{"formula": "Pd₃Au₃Ag", "sg": "P6₃/m, #176", "xc": "r2SCAN meta-GGA", "unit-cell edge length a [angstrom]": 7.502, "cell length c [angstrom]": 4.703}
{"formula": "Li₂Ba₂SbBi", "sg": "P6̄m2, #187", "case": "substitutional Ni impurity at the Li site (NiLi) (next to 3 Bi), site fraction 1/8", "xc": "r2SCAN meta-GGA", "unit-cell edge length a [angstrom]": 4.895, "cell length c [angstrom]": 9.379, "average bond length at the dopant site (3 nearest neighbors) [angstrom]": 2.742, "relative change in volume per atom [%]": -1.324}
{"formula": "delafossite PtCoO₂", "case": "substitutional Mo impurity at the Co site (MoCo), site fraction 1/7", "xc": "r2SCAN meta-GGA", "unit-cell edge length a [angstrom]": 2.859, "cell length c [angstrom]": 17.94, "average bond length at the dopant site (6 nearest neighbors) [angstrom]": 2.037, "relative change in volume per atom [%]": 3.448}
{"formula": "NaLiBe₂P₂", "sg": "P3̄m1, #164", "xc": "DFT (PBEsol)", "unit-cell edge length a [angstrom]": 3.642, "cell length c [angstrom]": 7.910, "D_calc [g cm⁻³]": 2.009, "average nearest-neighbor distance [angstrom]": 2.358, "minimum nearest-neighbour distance [angstrom]": 2.104}
{"formula": "Na₃Cu₂SbO₆", "sg": "C2/m, #12", "xc": "r2SCAN meta-GGA", "remark": "not the ground state", "unit-cell edge length a [angstrom]": 5.740, "unit-cell edge length b [angstrom]": 8.834, "cell length c [angstrom]": 5.835, "experimental value": "a = 5.676, b = 8.866, c = 5.838 Å (X-ray diffraction, on the paper's own axes)"}
{"formula": "Rb₂AgNbS₄", "sg": "Fddd, #70", "xc": "r2SCAN meta-GGA", "unit-cell edge length a [angstrom]": 5.939, "unit-cell edge length b [angstrom]": 13.71, "cell length c [angstrom]": 23.70, "D_calc [g cm⁻³]": 3.441, "average nearest-neighbor distance [angstrom]": 2.619, "minimum nearest-neighbour distance [angstrom]": 2.295, "experimental value": "a = 5.931, b = 13.57, c = 23.54 Å (diffraction, on the paper's own axes)"}
{"formula": "MgTiAu₄", "case": "(010) slab, ~9 Å thick ({001} of the parent tetragonal lattice)", "xc": "DFT (PBEsol)", "unit-cell edge length a [angstrom]": 4.805, "unit-cell edge length b [angstrom]": 4.826, "average nearest-neighbor distance [angstrom]": 2.760, "thickness between the outermost atoms [angstrom]": 7.172}
{"formula": "SrAu₄As₂", "sg": "P4₂/mnm, #136", "xc": "r2SCAN meta-GGA", "unit-cell edge length a [angstrom]": 8.200, "cell length c [angstrom]": 4.318}
{"formula": "SnPt₄Se₁₀", "sg": "P3̄m1, #164", "xc": "r2SCAN+D3(BJ)", "unit-cell edge length a [angstrom]": 3.745, "cell length c [angstrom]": 27.22}
{"formula": "Ni₅GaBi", "sg": "P4/mmm, #123", "case": "substitutional Ge impurity at the Bi site (GeBi), site fraction 1/4", "xc": "r2SCAN meta-GGA", "unit-cell edge length a [angstrom]": 3.596, "cell length c [angstrom]": 7.088, "average bond length at the dopant site (8 nearest neighbors) [angstrom]": 2.502, "relative change in volume per atom [%]": -2.510}
{"formula": "Ta₂W₃Mo₂", "sg": "C2/m, #12", "case": "substitutional Ti impurity at the Ta site (TiTa), site fraction 1/8", "xc": "r2SCAN meta-GGA", "unit-cell edge length a [angstrom]": 4.543, "unit-cell edge length b [angstrom]": 3.180, "cell length c [angstrom]": 15.92, "average bond length at the dopant site (8 nearest neighbors) [angstrom]": 2.778, "relative change in volume per atom [%]": -0.363}
{"formula": "AgCu₄Zn₈", "sg": "C2/m, #12", "case": "substitutional In impurity at the Zn site (InZn) (12-fold site), site fraction 1/16", "xc": "r2SCAN meta-GGA", "unit-cell edge length a [angstrom]": 9.944, "unit-cell edge length b [angstrom]": 8.543, "cell length c [angstrom]": 4.978, "average bond length at the dopant site (12 nearest neighbors) [angstrom]": 2.829, "relative change in volume per atom [%]": 2.757}